DFT results

vacancy-ordered double perovskite Cs2PtCl6 [Fm-3m], +0.5% uniaxial strain along [111] by HSE06@PBE -> calculated band gap 3.41 eV; vs experiment: unstrained Cs2PtCl6 (Fm-3m): optical gap = 2.16 eV (powder)
NiAgCo2 [P4mm, #99] by EAM (force field) (remark: without LO-TO splitting) -> highest zone-center phonon frequency 278 cm-1
Sn2Pb2SSe3 [Pm, #6] by rev-vdW-DF2 -> mean distance from the Pb site to its 3 nearest neighbours 2.926 Å
zinc blende AgCl, under uniaxial strain of +2% in the [110] direction by HSE06@PBE -> calculated smallest direct gap 2.712 eV; vs experiment: unstrained AgCl (Fm-3m): smallest direct gap = 5.15 eV